compound, space group, system, method, remark, average volume per atom [Å³/atom], experiment
potassium thallium oxide KTlO2, No. 164, -, PBEsol+D3, -, 15.7, -
rock-salt InAs, Fm-3m, -, DFT (r2SCAN), -, 22.9, InAs (F-43m): volume = 27.79 Å³/atom (diffraction)
ordered In0.5Al0.5P, No. 115, "(001) biaxial strain, ε = +3%", WC, -, 23.7, -
strontium oxide SrO3, No. 41, -, MACE-MPA-0 (machine-learned potential), doubtful: it relaxed to a cell whose proportions differ from the given one's by over 8%, 14.8, -